1. In₂Pt (space group #225): PBE near-Fermi-level density of states (DOS, window half-width ≈ 0.2 eV) 0.404 states/eV per atom, mean carrier speed at the Fermi energy 10.85 10⁵ m/s, arithmetic mean of the Voigt and Reuss shear moduli 27.68 GPa, modulus of elasticity (Hill average) 75.42 GPa, elastic constant C11 125.7 GPa, elastic constant C12 74.08 GPa
2. GeInNaS₄ (space group #173): GLLB-SC CBM effective mass 0.24 m0
3. LaNaO₆Zr₂ (space group #51), Pmma order with 33% unlike pairs: r2SCAN cell volume per atom 13.5 Å³ per atom
4. CoRh (space group #187): PW91 (remark: doubtful: it includes the strain energy of another functional's geometry) E_form 0.09 eV per atom
5. wurtzite ILi, +2.4% biaxial strain in the (0001) plane: PET-OMat-S (machine-learned potential) cell volume per atom 34.3 Å³ per atom; vs measured: unstrained ILi (Fm-3m): volume = 27.00 Å³/atom (diffraction)
6. BGaNP (space group #187): PET-OMat-S+D3(BJ) (machine-learned potential) cell volume per atom 15.7 Å³ per atom
7. Mg₃O₄Zn (space group #12), +4.5% shear strain between [100] and [010]: PBEsol CBM effective mass 0.31 m0
8. double perovskite Ba₂CuO₆W: PBEsol net spin moment 0.09 Bohr magnetons per atom
9. AgBr₆InRb₂ (space group #225), +2.4% biaxial strain in the (001) plane, other dimensions held: PBEsol E_strain 6.206 meV per atom, average in-plane normal stress (+ tensile, − compressive) 1.228 GPa
10. AsGaInP (space group #160), -1% biaxial strain in the (0001) plane: GFN1-xTB (tight binding) cell volume per atom 24.1 Å³ per atom
11. YScInN3 (space group P3m1): PBEsol lowest Γ-point phonon frequency excluding acoustic modes (imaginary reported as negative) 104.7 cm-1, relative permittivity εr (electronic contribution, averaged over directions) 9.399, directionally averaged long-wavelength refractive index 3.066
12. Ba2TiSnO6 (space group P4/mmm), -0.5% biaxial strain in the (001) plane: PBEsol cell volume per atom 13.3 Å³ per atom
13. MnO₆SnSr₂ (space group #164): PBEsol (remark: not the ground state) density 5.329 g/cm^3, average nearest-neighbor distance ⟨dNN⟩ 2.053 Å, cell length a 5.544 Å, c lattice constant 5.209 Å, ⟨d⟩ from the Sn site to its 6 NNs 2.084 Å
14. rock-salt PSn (space group #225): r2SCAN near-Fermi-level density of states (DOS, window half-width ≈ 0.2 eV) 0.303 states/eV per atom, mean carrier speed at the Fermi energy 14.40 10⁵ m/s
15. CCa₂Sb₂Y₂ (space group #187): PBE (remark: doubtful) near-Fermi-level density of states (DOS, window half-width ≈ 0.2 eV) 0.090 states/eV per atom
16. rhombohedral S₂W, -0.75% biaxial strain in the (0001) plane: PBE+D3(BJ) ε(0) 11.7